Task: estimate the HSE06@PBE result for a (11-20) film of GaAlP2 (about 8 Å thick ({110} on the underlying cubic axes), with N for the outermost P).
Answer: ionization potential 5.54 eV

Task: estimate the r2SCAN+D3(BJ)-ATM result for monoclinic Cu2GeS3 in Cc.
Answer: theoretical band gap 0.48 eV
As measured, it has a band gap of 1.59 eV (exciton photoluminescence).